Simulation summary

We ran HSE06 on the point defect Ag_{Hg} (site 2 of 2) in BeHg3Te4 [#38] (site fraction 1/12) and found that its calculated widest band gap in the vicinity of the Fermi level is 0.613 eV and its calculated ε(lowest unoccupied) − ε(highest occupied) is 0.000 eV. When ordered PbS0.75Se0.25 [#47] is calculated with GW (G0W0 from r2SCAN), the calculated widest band gap in the vicinity of the Fermi level is 0.806 eV and the calculated ε(lowest unoccupied) − ε(highest occupied) is 0.806 eV. When ScAl5N6 [#115] is calculated with HSE06, the calculated widest band gap in the vicinity of the Fermi level is 3.839 eV and the calculated ε(lowest unoccupied) − ε(highest occupied) is 3.839 eV. We ran r2SCAN+D3(BJ)-ATM on the point defect Ir_{Ta} in M'-YTaO4 (site fraction 1/4) and found that its calculated widest band gap in the vicinity of the Fermi level is 1.560 eV and its calculated ε(lowest unoccupied) − ε(highest occupied) is 0.289 eV. When YTaO4 (P2/c) is measured, the optical gap is 5.1 eV (at an unstated temperature, from absorption and luminescence, on a powder). When Co substituting for Fe in KFeO2 [I-42d] (1 in 8) is calculated with HSE06, the calculated widest band gap in the vicinity of the Fermi level is 3.191 eV, the calculated ε(lowest unoccupied) − ε(highest occupied) is 3.191 eV, the M_tot per cell is 1 μ_B and the largest single-site spin moment (m_max) is 3.880 μ_B. When InS [#58] is calculated with PBEsol0, the calculated widest band gap in the vicinity of the Fermi level is 2.666 eV and the calculated ε(lowest unoccupied) − ε(highest occupied) is 2.666 eV. As measured, it has a band gap of 1.9 eV (orthorhombic). We ran DD-r2SCANH on a neutral Cl vacancy in RbBrCl2 [R-3m] (48-atom cell) and found that its calculated widest band gap in the vicinity of the Fermi level is 4.055 eV, its calculated ε(lowest unoccupied) − ε(highest occupied) is 4.055 eV, its M_tot per cell is 1 μ_B and its largest single-site spin moment (m_max) is 0.447 μ_B. When the point defect Sb_{Sn} in Ca6Sn2NF [#139] (site fraction 1/6) is calculated with HSE06, the calculated widest band gap in the vicinity of the Fermi level is 0.557 eV and the calculated ε(lowest unoccupied) − ε(highest occupied) is 0.000 eV.